Crystal & Symmetry & Functional & Bulk modulus [GPa] & measured \\
\hline
KCu2TaSe4 & Ama2 & r²SCAN+rVV10 & 27 & - \\
CCo$_2$Mn$_2$ & No. 123 & DFT-r2SCAN & 149 & - \\
Nb3Au2 & I4/mmm & DFT-PBE & 175 & - \\
CsTlTe2 & I4/mcm & r²SCAN+rVV10 & 18 & - \\
rutile-type zirconium oxide & - & DFT-PBE & 196 & ZrO2 (phase not stated): bulk modulus 212 GPa \\
Cs3GaF6 & C2/m & r²SCAN+rVV10 & 39 & - \\
B$_{10}$Ho$_3$W$_2$ & No. 191 & DFT-PBE & 224 & - \\
B$_2$Co$_3$Ni$_4$Tm$_3$ & No. 160 & DFT-PBE & 151 & - \\
HfMo$_4$Si$_3$ & No. 140 & DFT-PBE & 205 & - \\
AuBiLu & No. 194 & DFT-r2SCAN & 72 & - \\
CrMnSn$_4$ & No. 125 & DFT-r2SCAN & 58 & - \\
Br$_{10}$Ce$_2$CsLa & No. 139 & r²SCAN+U & 35 & - \\
MgSiTh & No. 139 & DFT-r2SCAN & 83 & - \\
Li$_2$MgSn$_3$Yb$_3$ & No. 187 & DFT-r2SCAN & 44 & - \\
lithium superoxide (LiO$_2$) & No. 166 & r²SCAN+rVV10 & 65 & - \\
V4NiZnB4 & Pmm2 & DFT-r2SCAN & 240 & - \\
AlLi$_2$Pt$_4$Zn & No. 123 & DFT-r2SCAN & 157 & - \\
NbPS & No. 71 & DFT-r2SCAN & 150 & - \\
sulvanite-type copper tantalum telluride & - & r²SCAN+rVV10 & 38 & - \\
quartz-type BAsO4 & P3121 & DFT-r2SCAN & 87 & BAsO4 (I-4): bulk modulus 49 GPa (powder, high-pressure X-ray diffraction) \\
Cu$_2$ScTi & No. 225 & DFT-r2SCAN & 110 & - \\
CCa$_2$Cr$_2$Si$_2$ & No. 139 & r²SCAN+rVV10 & 82 & - \\
Al$_2$BrClO$_2$ & No. 25 & r²SCAN+rVV10 & 54 & - \\
Pt3Zn2S2 & R-3m & DFT-r2SCAN & 108 & - \\